Simulation summary

Ag₂MgSiTeSe₃ (space group Cm), Cm order with 50% unlike pairs / DFT-r2SCAN / E_form -0.44 eV/atom
Zn₅Ba₆O₁₅ (space group R32) / SevenNet-0 (machine-learned potential) / atomic volume 15.8 Å3/atom
PbMg₃SrN₄ (space group P1), Cm order with 36% unlike pairs / DFT-HSE06 (remark: doubtful: a label or description may not fit the structure that was computed) / energy measured from that of the Cm ordering with an unlike-pair fraction of 46% 0.009 meV atom⁻¹
YTeCl, isolated sheet / DFT-r2SCAN / ⟨dNN⟩ 2.904 Å / thickness between the outermost atoms 3.204 Å / cell length a 4.222 Å / avg. NN distance at the Y site (6 neighbors) 2.917 Å
triclinic copper tungstate, at 3 GPa / DFT-r2SCAN / cell length a 4.622 Å / b-axis length 4.877 Å / unit cell dimension c 5.791 Å / density 7.975 g/cm^3 / ⟨dNN⟩ 1.852 Å / min. O–1NN distance 1.787 Å [measured: CuWO4 (P-1) at ambient pressure: density 7.5 g/cm³ (298 K); CuWO4 (triclinic cuproscheelite, P-1): a = 4.709, b = 5.845, c = 4.884 Å (powder x-ray diffraction, on the paper's own axes)]
Cu₅Pt (space group Cmmm), at 5 GPa / DFT-HSE06 / atomic volume 12.2 Å3/atom
Sr₃SiH₂ (space group Cmcm) / r²SCAN+rVV10 / atomic volume 25.0 Å3/atom
CdMnSe2 (space group Cm), +1.6% biaxial strain in the (001) plane, other dimensions held / DFT-r2SCAN / maximum local spin moment 4.412 μ_B / energy relative to the unstrained structure 4.960 meV atom⁻¹ / mean in-plane normal stress in the tension-positive convention 1.777 GPa
Ni₂Mn₃Cr (space group Amm2), at 4 GPa / MEAM (force field) / atomic volume 11.6 Å3/atom
BaFeRhO6 (space group P312), at 3 GPa / DFT (LDA) / atomic volume 13.0 Å3/atom
ordered Mg₀.₈Zn₀.₂Se₀.₂Te₀.₈ (space group Cm) / DFT-PBEsol / density 4.067 g/cm^3 / ⟨dNN⟩ 2.649 Å / cell length a 14.68 Å / b-axis length 4.421 Å / unit cell dimension c 10.84 Å / β (conventional cell) 119.2 degrees
Hg₂CdS₂Se (space group C2) / DFT (LDA) / calculated VBM–CBM gap 0.78 eV
Al₄Co₂AgRu (space group I4/mmm) / PBEsol+DMFT / max. long-lived d moment (PM state) 0.169 μ_B / maximum short-time (τ = 0) d-shell moment 1.385 μ_B / ratio of the quasiparticle effective mass to the band mass 1.275
GaScHf₆N (space group P3m1) / DFT-r2SCAN / c33 212.5 GPa / c44 64.04 GPa / isotropic Poisson ratio (VRH) 0.286 / polycrystalline P-wave velocity 4.124 km/s / polycrystalline transverse sound velocity 2.258 km/s / θD from elastic constants 278.9 K
TiSiGe (space group Fdd2), +3% uniaxial strain along [100] / LAK / density of electronic states g(E) within roughly 0.2 eV on either side of the Fermi level 0.319 states/eV per atom
Bi₂Sr₅OTe (space group P4/mmm) / DFT-r2SCAN / conduction-band effective mass 0.25 mₑ
Co2B (space group P63/mmc), on the lattice of Pt2B / DFT-HSE06 / magnetization M 1.33 μB per atom [measured: unstrained Co2B (I4/mcm): saturation moment per atom 0.5222 μB (single crystal, easy-axis spontaneous magnetization from Arrott-Belov plots)]
Al₃B₄N₄P₃ (space group R3m) / vdW-DF-cx / density of electronic states g(E) within roughly 0.4 eV on either side of the Fermi level 0.092 states/eV per atom
Ga₃ZnCu₄ (space group R-3m) / PET-OMat-S (machine-learned potential) / c11 124.1 GPa / c12 91.77 GPa / c13 75.38 GPa / c33 141.3 GPa / c44 2.14 GPa
Mo₆TaNb₂ (space group C2/m), -3% uniaxial strain along [100] / PET-OMat-S (machine-learned potential) / atomic volume 16.4 Å3/atom
AlBiCu₂Se₄ (space group I-42m) / DFT-r2SCAN / atomic volume 24.5 Å3/atom
PtSn₂VS₈ (space group P-3m1), spins ferromagnetic / vdW-DF / maximum local spin moment 1.283 μ_B
YScZnIn (space group P-43m) / DFT-r2SCAN / density of electronic states g(E) within roughly 0.4 eV on either side of the Fermi level 0.607 states/eV per atom / energy relative to the ordered F-43m structure -8.288 meV atom⁻¹
ordered W₀.₅Mo₀.₅S₁.₅Se₀.₅, isolated sheet, +1% uniaxial strain in its plane, at right angles to a shortest lattice vector / DFT-HSE06 / calculated VBM–CBM gap 2.10 eV